Simulation summary

formula; symmetry; system; functional; remark; ω_max(Γ) [cm^-1]; experiment
InScO₃; Imma, no. 74; on the lattice of YScO3; r2SCAN; without LO-TO splitting; 656; -
HfZr3O8; C222; -; r2SCAN; without LO-TO splitting; 796; -
SO₂; P2₁2₁2₁, no. 19; +3% shear strain between [001] and [010]; r2SCAN+D3(BJ); without LO-TO splitting; 1335; unstrained SO2 (Aea2): highest zone-centre phonon = 1322 cm⁻¹ (infrared absorption)
MgGeO₂; P6₃mc, no. 186; -; rVV10; without LO-TO splitting; 594; -
Heusler ScCo₂Sn; -; at 10 GPa; PET-OMat-S (machine-learned potential); without LO-TO splitting; 286; -
Ba₃PbZr₂O₉; P3̄m1, no. 164; -; MACE-MPA-0 (machine-learned potential); without LO-TO splitting; 725; -
Mg₂Zn₂SeTe₃; P4̄m2, no. 115; on the lattice of Cd2Zn2SeTe3; LDA; without LO-TO splitting; 310; -
CsVTe₃; C222₁, no. 20; -; r2SCAN; without LO-TO splitting; 302; -
WSn2; I4/mcm; -; PBEsol; without LO-TO splitting; 197; -
Au₂ZnSiS₄; Pmn2₁, no. 31; -1.2% biaxial strain in the (001) plane; PET-OMAD-S+D3(BJ) (machine-learned potential); without LO-TO splitting; 538; -
AuAl₃As₂Se₂; P4̄m2, no. 115; -; SevenNet-0 (machine-learned potential); without LO-TO splitting; 334; -
MgSO₄; I4̄, no. 82; -; PBEsol; without LO-TO splitting; 1130; MgSO4 (Pnma): highest zone-centre phonon = 1256 cm⁻¹ (powder, Raman spectroscopy)